AlScCO (space group P6₃mc), (112̄0) surface plane | band alignment in G0W0 (on r²SCAN's bands) | IP (G0W0): 4.99 eV | depth of the G0W0 quasiparticle conduction band edge below the vacuum level: 2.41 eV
SmCeSi (space group I4/mmm), face: (0 0 1) | r²SCAN+rVV10, with faces that a learned potential relaxed and DFT didn't | nanoparticle formation energy ΔEf at a size of 5 nm, using slab models relaxed only with a machine-learned interatomic potential: -0.427 eV per atom
wurtzite-stannite CdLi₂GeS₄ | the Bethe-Salpeter equation (on r²SCAN's bands) | Eb^BSE (lowest singlet exciton): 0.214 eV | splitting between the lowest singlet and the lowest bright exciton: 0.000 meV | splitting between the lowest singlet and the first non-dark singlet: 0.000 meV | total oscillator strength density of the lowest-lying bright exciton: 0.66 per nm³ | polarization-maximized oscillator strength of the lowest bright excitonic transition: 2.0 per nm³
Bi2Te3 (space group P21/m) | r²SCAN+rVV10 | volume: 36.7 Å3/atom; vs measured: Bi2Te3 (R-3m): volume = 33.95 Å³/atom (diffraction)